First-principles data

QSGW+BSE run on hexagonal KF2H in P63/mmc finished: binding energy of the lowest direct exciton = 2.586 eV, energy of the lowest bright exciton = 10.59 eV, refractive index at 589 nm with excitons = 1.274; vs expt.: KF2H (I4/mcm): refractive index 1.327 (at 589 nm, least principal value)
HSE06+BSE run on rhombohedral LaHCl2 in R3m (remark: doubtful) finished: binding energy of the lowest direct exciton = 1.477 eV, energy of the lowest bright exciton = 4.439 eV, refractive index at 589 nm with excitons = 2.045
HSE06+BSE run on thortveitite-type Sc2Ge2O7 in C2/m finished: binding energy of the lowest direct exciton = 1.130 eV, energy of the lowest bright exciton = 5.312 eV, refractive index at 589 nm with excitons = 1.911; vs expt.: refractive index 1.847
HSE06+BSE run on LuBO3 in Pmmn (remark: doubtful) finished: binding energy of the lowest direct exciton = 0.701 eV, energy of the lowest bright exciton = 4.997 eV, refractive index at 589 nm with excitons = 1.899
HSE06+BSE run on rhombohedral BaAs2B2O7 in R32 finished: binding energy of the lowest direct exciton = 1.009 eV, energy of the lowest bright exciton = 4.551 eV, refractive index at 589 nm with excitons = 1.939
HSE06+BSE run on Nb2O5 in C2/m (remark: doubtful: a label or description may not fit the structure that was computed) finished: binding energy of the lowest direct exciton = 0.633 eV, energy of the lowest bright exciton = 3.502 eV, refractive index at 589 nm with excitons = 2.246; vs expt.: Nb2O5 (B, C2/c): refractive index 2.64 (at 632.8 nm)
HSE06+BSE run on rhombohedral SrLi6F8 in R-3 finished: binding energy of the lowest direct exciton = 1.857 eV, energy of the lowest bright exciton = 7.956 eV, refractive index at 589 nm with excitons = 1.465
HSE06+BSE run on tetragonal GaAsO4 in I-4 finished: binding energy of the lowest direct exciton = 1.398 eV, energy of the lowest bright exciton = 4.503 eV, refractive index at 589 nm with excitons = 1.703
HSE06+BSE run on orthorhombic CH3Cl in Cmc21 finished: binding energy of the lowest direct exciton = 2.819 eV, energy of the lowest bright exciton = 5.944 eV, refractive index at 589 nm with excitons = 1.686
HSE06+BSE run on CaZrP2O8 in P-3m1 finished: binding energy of the lowest direct exciton = 0.755 eV, refractive index at 589 nm with excitons = 1.836
G0W0+BSE run on tetragonal GaNbO4 in I-4, +1% axial strain in the [110] direction finished: binding energy of the lowest direct exciton = 2.542 eV, energy of the lowest bright exciton = 5.254 eV, refractive index at 589 nm with excitons = 1.635
G0W0+BSE run on orthorhombic GaTaO4 in Cmmm, +3% axial strain in the [100] direction finished: binding energy of the lowest direct exciton = 0.436 eV, refractive index at 589 nm with excitons = 2.260
HSE06+BSE run on monoclinic LuAlNb2O8 in Cm (remark: doubtful) finished: binding energy of the lowest direct exciton = 0.733 eV, energy of the lowest bright exciton = 4.404 eV, refractive index at 589 nm with excitons = 2.110
HSE06+BSE run on orthorhombic ZnV2O6 in Amm2, pressure: 8 GPa finished: binding energy of the lowest direct exciton = 1.163 eV, energy of the lowest bright exciton = 2.333 eV
HSE06+BSE run on tetragonal Li2O in P42/mnm, -1.5% axial strain in the [100] direction finished: binding energy of the lowest direct exciton = 0.713 eV, energy of the lowest bright exciton = 4.516 eV, refractive index at 589 nm with excitons = 1.887; vs expt.: unstrained Li2O (cubic, Fm-3m): refractive index 1.644 (at 589 nm, 298 K)
HSE06+BSE run on Na2PdH6 in Fm-3m, +1% uniaxial strain along [001] finished: binding energy of the lowest direct exciton = 0.778 eV, energy of the lowest bright exciton = 4.193 eV, refractive index at 589 nm with excitons = 2.186
HSE06+BSE run on rhombohedral LiN3 in R-3m finished: binding energy of the lowest direct exciton = 3.367 eV
HSE06+BSE run on trigonal silver dicyanamide (AgC2N3), shear strain of +4.5% between the [0001] and [11-20] directions finished: binding energy of the lowest direct exciton = 0.586 eV, refractive index at 589 nm with excitons = 2.106
HSE06+BSE run on tetragonal Na2ScCl5 in P4/mmm finished: binding energy of the lowest direct exciton = 1.543 eV, energy of the lowest bright exciton = 3.484 eV, refractive index at 589 nm with excitons = 1.810
G0W0+BSE run on orthorhombic LaYO3 in Pnma, +2.4% (001) biaxial strain (remark: doubtful) finished: binding energy of the lowest direct exciton = 0.708 eV, energy of the lowest bright exciton = 6.538 eV, refractive index at 589 nm with excitons = 2.020
HSE06+BSE run on Ca2TiSnO6 in Fm-3m finished: binding energy of the lowest direct exciton = 0.800 eV, refractive index at 589 nm with excitons = 2.195
HSE06+BSE run on monoclinic CsRbHOF in Cm finished: binding energy of the lowest direct exciton = 1.410 eV, energy of the lowest bright exciton = 3.704 eV, refractive index at 589 nm with excitons = 1.638
HSE06+BSE run on ScAlN2 in P3m1, +2% biaxial strain in the (11-20) plane finished: binding energy of the lowest direct exciton = 0.313 eV, energy of the lowest bright exciton = 3.959 eV, refractive index at 589 nm with excitons = 2.546
HSE06+BSE run on rhombohedral LaScO3 in R3c (remark: doubtful) finished: binding energy of the lowest direct exciton = 0.438 eV, energy of the lowest bright exciton = 5.455 eV, refractive index at 589 nm with excitons = 2.195; vs expt.: LaScO3 (Pnma): refractive index 2.15 (film, ellipsometry at 400 nm)
G0W0+BSE run on rhombohedral MgCN2 in R-3m, -0.5% axial strain in the [0001] direction finished: binding energy of the lowest direct exciton = 1.371 eV, refractive index at 589 nm with excitons = 1.823
HSE06+BSE run on orthorhombic MgVO3 in Cmcm finished: binding energy of the lowest direct exciton = 3.324 eV, energy of the lowest bright exciton = 2.856 eV
G0W0+BSE run on orthorhombic PbTi2O5 in Pmmn finished: binding energy of the lowest direct exciton = 0.590 eV, refractive index at 589 nm with excitons = 2.145
HSE06+BSE run on Rb3TlCl4 in I4/mmm finished: binding energy of the lowest direct exciton = 1.060 eV, energy of the lowest bright exciton = 3.724 eV, refractive index at 589 nm with excitons = 1.910
HSE06+BSE run on tetragonal Cs2AsOF5 in I4mm finished: binding energy of the lowest direct exciton = 3.064 eV, energy of the lowest bright exciton = 2.378 eV
HSE06+BSE run on triclinic LuBr2Cl in P1 (remark: doubtful) finished: binding energy of the lowest direct exciton = 1.324 eV, energy of the lowest bright exciton = 4.476 eV, refractive index at 589 nm with excitons = 1.989
HSE06+BSE run on TlSbF6 in C2/m, +1% biaxial strain in the (001) plane finished: binding energy of the lowest direct exciton = 2.446 eV, energy of the lowest bright exciton = 3.546 eV, refractive index at 589 nm with excitons = 1.717
G0W0+BSE run on trigonal LaPtAsO6 in P312 (remark: doubtful) finished: binding energy of the lowest direct exciton = 1.688 eV, energy of the lowest bright exciton = 3.450 eV, refractive index at 589 nm with excitons = 2.104